formula & symmetry & system & functional & remark & result & expt. \\
\hline
trigonal Ga₃AlB₄N₈ & P3m1 & B-site Si (site 2 of 4), 25% Si & TASK & - & maximum local spin moment 0.120 μB & - \\
tetragonal Ba₂UMnS₅O & I4mm & - & r2SCANh & - & maximum local spin moment 4.275 μB & - \\
tetragonal CrN & I4/mmm & - & hybrid DFT (HSE06) & - & maximum local spin moment 2.698 μB & CrN (phase not stated): ordered moment = 2.4 μB (for Cr, 77 K) \\
monoclinic Gd₂OS₂(110) surface & P2₁/c & 10.6 Å film & DFT (r2SCAN) & - & maximum local spin moment 6.929 μB & - \\
monoclinic Ba₅Sb₄ & P2₁/c & Sb-site S (7-fold site), 1 in 16 & DSH & doubtful: differences from other cells or methods may come from unequal k-meshes, smearings or other settings & maximum local spin moment 0.175 μB & - \\
rhombohedral Cr₂CoGaO₆ & R3 & - & r2SCAN+rVV10 & doubtful: the moment doesn't fit the electron count, so bands are partly filled on this k-mesh & maximum local spin moment 2.982 μB & - \\
beta-RbCrCl₃(100) surface & - & 18.0 Å film & AM05 & not the ground state & maximum local spin moment 3.840 μB & - \\
ziesite (Cu₂V₂O₇) & - & - & HSEsol & not the ground state & maximum local spin moment 0.762 μB & Cu2V2O7 (Fdd2): ordered moment = 0.84 μB (for Cu, 5 K, neutron powder diffraction) \\
LaHCl2 & P63/mmc & neutral La vacancy, 32-atom cell & DFT (LDA) & doubtful: differences from other cells or methods may come from unequal k-meshes, smearings or other settings & maximum local spin moment 0.216 μB & - \\
hexagonal AmCl₃ & P6₃/m & - & hybrid DFT (HSE06) & - & maximum local spin moment 5.777 μB & - \\
trigonal CaRh₂O₆ & P3̄1m & - & HSEsol & - & maximum local spin moment 0.853 μB & - \\
tetragonal Ba₈AgAs₅ & I4̄ & As-site Ge (site 1 of 2), 20% Ge & MS1 & doubtful: differences from other cells or methods may come from unequal k-meshes, smearings or other settings & maximum local spin moment 0.270 μB & - \\
tetragonal Rb₂LaNb₂O₇Cl & P4/mmm & O-site N (6-fold site), 14.3% N & PBEsol+SOC & doubtful: differences from other cells or methods may come from unequal k-meshes, smearings or other settings & maximum local spin moment 0.550 μB & - \\
rhombohedral Ba₂BiNbO₆ & R3 & neutral Ba-site vacancy (site 1 of 2), 30-atom cell & DFT (LDA) & - & maximum local spin moment 0.000 μB & - \\
rhombohedral KGdS₂ & R3̄m & - & PBEsol+SOC & - & maximum local spin moment 6.735 μB; largest absolute orbital contribution to an atom's magnetic moment 0.031 μB & - \\
rhombohedral Sc₇NiI₁₂ & R3̄ & - & DFT-PBEsol & doubtful: the moment doesn't fit the electron count, so bands are partly filled on this k-mesh & maximum local spin moment 0.374 μB & - \\
orthorhombic Cs₄CdFeF₈ & Cmmm & - & DFT (LDA) & - & maximum local spin moment 3.772 μB & - \\
orthorhombic InAl₇As₈ & Pmm2 & neutral As-site vacancy (site 2 of 6), 32-atom cell & LMBJ & - & maximum local spin moment 0.048 μB & - \\
trigonal Ba₃FeNb₂O₉ & P3̄m1 & - & HISS & - & maximum local spin moment 3.626 μB & - \\
CuF₃ & - & two-dimensional (2D) nanosheet & rMS-RPBEl & - & maximum local spin moment 1.125 μB & - \\
rhombohedral La₂MnNiO₆ & - & - & DFT-PBEsol & - & maximum local spin moment 2.647 μB & La2MnNiO6 (double perovskite): ordered moment = 3 μB (ceramic, for Mn, neutron diffraction) \\
trigonal SrCoSeO₆(112̄0) surface & P312 & 9.7 Å film & hybrid DFT (HSE06) & - & maximum local spin moment 2.014 μB & - \\
rhombohedral Fe₃S₈ & R3̄ & - & N12-SX & - & maximum local spin moment 0.465 μB & - \\
ZnMoO4 & P2/c & H substituting for O (2-fold site), 1 in 16 & DFT (r2SCAN) & doubtful: two programs disagree under PBEsol & maximum local spin moment 0.479 μB & - \\